First-principles data

crystal; symmetry; system; theory; result; measured
Pb5Mg2S5Se2; Cm, no. 8; uniaxial [010] strain of -3%; LDA; theoretical lowest direct band-gap energy E_dir 0.666 eV; -
lead cadmium tin sulfide PbCdSnS3; P3m1, no. 156; -; N12-SX; theoretical lowest direct band-gap energy E_dir 1.007 eV; -
Bi2SbGaS6; R3m; at 6 GPa; TPSSh; theoretical lowest direct band-gap energy E_dir 0.777 eV; -
AlInTeS2; Cm, no. 8; -; HSE06+D3(BJ); "theoretical lowest direct band-gap energy E_dir 1.153 eV; harmonic average of the effective mass of holes over crystal directions 0.512 mₑ"; -
Pb2Ti4O9F2; C2/m; -; GLLB-SC; theoretical lowest direct band-gap energy E_dir 4.419 eV; -
C3H5N9; P-1, no. 2; biaxial ε_∥ = +3%, (001) plane; HSE06+D3; "theoretical lowest direct band-gap energy E_dir 4.839 eV; E_strained − E_unstrained 1.570 meV per atom; average in-plane stress (tensile positive) 0.947 GPa"; -
Se; C2/c; -; HSE06+D3(BJ); theoretical lowest direct band-gap energy E_dir 1.306 eV; Se (P3221): smallest direct gap 1.95 eV (at an unstated temperature)
C12H6S6; C2/c, no. 15; in the C12H6Se6 lattice; HSE06+D3(BJ); theoretical lowest direct band-gap energy E_dir 1.875 eV; -
Zr3GeO8; I-42m, no. 121; 3 GPa; WC; theoretical lowest direct band-gap energy E_dir 4.179 eV; -
LuCuO2; R-3m; -; r2SCAN; theoretical lowest direct band-gap energy E_dir 2.980 eV; -
calcium lanthanum oxide CaLa2O4; Fd-3m, no. 227; -; CAM-B3LYP; "theoretical lowest direct band-gap energy E_dir 8.563 eV; Hill shear modulus 41.75 GPa; aggregate Young's modulus Y (VRH) 109.5 GPa; C11 144.4 GPa; C12 72.61 GPa; C44 46.20 GPa"; -
C6HBr2N3O6; C2, no. 5; -; DD-RSH-CAM; theoretical lowest direct band-gap energy E_dir 5.170 eV; -
CO2; Pbcn, no. 60; 8 GPa; r2SCAN+D3(BJ); theoretical lowest direct band-gap energy E_dir 7.652 eV; -
PtS2; R-3m; at 2 GPa; DD-r2SCANH; theoretical lowest direct band-gap energy E_dir 1.951 eV; -
Cd4SnSe5; I-4; on the lattice of Cd4ZnSe5; r2SCANh; theoretical lowest direct band-gap energy E_dir 1.958 eV; -
ordered Na2Al0.5Ga0.5F5; C2/m, no. 12; [100], [010] shear strain component = +3.6%; LDA; theoretical lowest direct band-gap energy E_dir 5.682 eV; -
ordered Mg0.25Cd0.75Te; P-4m2, no. 115; -; PBEsol; theoretical lowest direct band-gap energy E_dir 1.016 eV; -
lanthanum molybdenum oxide La2MoO6; I-42m, no. 121; 12 GPa; PBEsol; theoretical lowest direct band-gap energy E_dir 3.519 eV; La2MoO6 (I-42m) at ambient pressure: band gap 3.65 eV (powder, absorption edge from reflection spectrum)
CdAlSbSe; R3m; -; PBEsol; theoretical lowest direct band-gap energy E_dir 0.384 eV; -
cesium vanadium bromide CsVBr6; F-43m, no. 216; in the CsVCl6 lattice; optPBE-vdW; theoretical lowest direct band-gap energy E_dir 0.215 eV; -
BaLi2SiO4; I-42m, no. 121; (100) biaxial strain, ε_∥ = +2%, ε_⊥ = 0; evGW@r2SCAN; "theoretical lowest direct band-gap energy E_dir 7.761 eV; median ħω of optical transitions 14.10 eV"; -
zinc-blende CuCl; -; -; GW (G0W0 from PBE); theoretical lowest direct band-gap energy E_dir 1.282 eV; band gap 3.4 eV (direct)
SbNO; I212121, no. 24; uniaxial [001] strain of -4.5%; HSE06; "theoretical lowest direct band-gap energy E_dir 2.888 eV; harmonic average of the effective mass of holes over crystal directions 3.183 mₑ; E_strained − E_unstrained 2.484 meV per atom; axial stress under uniaxial loading (tensile positive) -0.824 GPa"; -
PbCd4Se5; Imm2; -3% uniaxial strain along [001]; HSE12; theoretical lowest direct band-gap energy E_dir 2.469 eV; -